| Compound | Space group | System | observed | Functional | V/N [Å3/atom] |
|---|---|---|---|---|---|
| elemental antimony | P4/mmm | - | Sb (R-3m): volume = 29.96 Å³/atom (4 K, diffraction) | SevenNet-l3i5 (machine-learned potential) | 30 |
| As2Cu4Sr | R-3m | -1% biaxial strain in the (0001) plane | unstrained As2Cu4Sr (R-3m): volume = 17.08 Å³/atom (diffraction) | r²SCAN | 17 |
| CoLi6Sn2 | P-62m | - | - | PET-OMat-S (machine-learned potential) | 18 |
| tantalum dihydride | Fm-3m | - | - | GGA-PBEsol | 8 |
| O9Pb3Ti2Zr | Pmm2 | -0.5% biaxial strain in the (001) plane | - | PET-MAD-S 1.6 (machine-learned potential) | 14 |
| AlInN2 | P3m1 | at 3 GPa | - | GGA-PBEsol | 13 |
| Mo3S8W | P-6m2 | +1% biaxial strain in the (0001) plane | - | PET-OMAD-S+D3(BJ) (machine-learned potential) | 17 |
| lead zirconate titanate 50/50 | Pmm2 | +1% biaxial strain in the (010) plane | - | LDA | 13 |
| zirconium orthosilicate | R-3m | - | ZrSiO4 (I41/amd): volume = 10.86 Å³/atom (diffraction) | GGA-PBEsol | 9 |
| beta-tin(II) sulfide | - | -2.4% uniaxial strain along [001] | unstrained SnS (Pnma): volume = 24.31 Å³/atom (diffraction) | rev-vdW-DF2 | 24 |
| Ba3SSi | Pm-3m | - | - | GGA-PBE | 43 |
| K3Nb2O9Ta | Amm2 | - | - | r²SCAN | 13 |
| MoO6W | P4/mmm | +1% biaxial strain in the (001) plane | - | GGA-PBE | 14 |
| AlCu2InO4 | P-3m1 | - | - | GGA-PBEsol | 12 |
| PtRu2 | I4/mmm | - | - | GGA-PBE | 14 |
| AlN3Sc2 | C2/m | -1.5% uniaxial strain along [100] | - | PET-MAD-S 1.6+D3(BJ) (machine-learned potential) | 10 |